Computed values

## In3Ga3As5Sb in Pm
DFT (PBE) results
calculated bandgap energy: 0.00 eV

## Mg2Zn2STe3 in Cm, (010) surface, 4.3 Å film
DFT (PBEsol) results
calculated bandgap energy: 2.74 eV

## tantalum(V) oxide (Ta2O5) in Cmmm, (010) slab, 19.5-Å-thick slab
PBE0@PBE results
calculated bandgap energy: 3.45 eV
experimental value: bulk Ta2O5 (Amm2): band gap 4.0 eV (powder, diffuse reflectance)

## GeO2 in P6422
r2SCAN meta-GGA results
calculated bandgap energy: 3.62 eV
experimental value: GeO2 (rutile, P42/mnm): band gap 4.68 eV (10 K, optical absorption)

## alpha-platinic oxide in P-3m1, two-dimensional (2D) nanosheet, 4L
DFT (PBEsol) results
calculated bandgap energy: 1.34 eV
experimental value: PtO2 (P-3m1): band gap 1.8 eV (nanostructure, quoted from Jin et al.)

## β-Si3N4 in P63/m
HSE06@PBE results
calculated bandgap energy: 5.71 eV
experimental value: Si3N4 (amorphous): band gap 5.0 eV (approximate value)

## AuCu2AsS4 in P-42m
LAK results
calculated bandgap energy: 0.00 eV

## Cr5Te5S3 in Cm
HSE06 hybrid DFT results
calculated bandgap energy: 0.00 eV

## Hf2PS2Cl in Pm, two-dimensional (2D) nanosheet, 1-layer-thick film
HSE06@PBE results
calculated bandgap energy: 0.98 eV

## ordered SnSe0.5Te0.5(11-20) surface in R-3m, 8.6-Å-thick slab
DFT (PBE) results
calculated bandgap energy: 0.54 eV

## L21 Ni2MgSn(110) surface, 12.9-Å-thick slab
DFT (PBEsol) results
calculated bandgap energy: 0.00 eV

## SnSSe in C2/m, two-dimensional (2D) nanosheet, 2L
HSE06@PBE results
calculated bandgap energy: 1.48 eV
experimental value: SnSSe (alloy, P-3m1): band gap 1.59 eV (nanostructure, diffuse reflectance)

## SnZnSSe in R3m, two-dimensional (2D) nanosheet, 2L
HSE06@PBE results
calculated bandgap energy: 1.81 eV

## Al2AsSb in Cm
HSE06@PBE results
calculated bandgap energy: 1.10 eV

## ordered In0.75Ga0.25Te in Pm
HSE06@PBE results
calculated bandgap energy: 0.79 eV

## ordered GeS0.25Te0.75, two-dimensional (2D) nanosheet
DFT-LDA results
calculated bandgap energy: 0.61 eV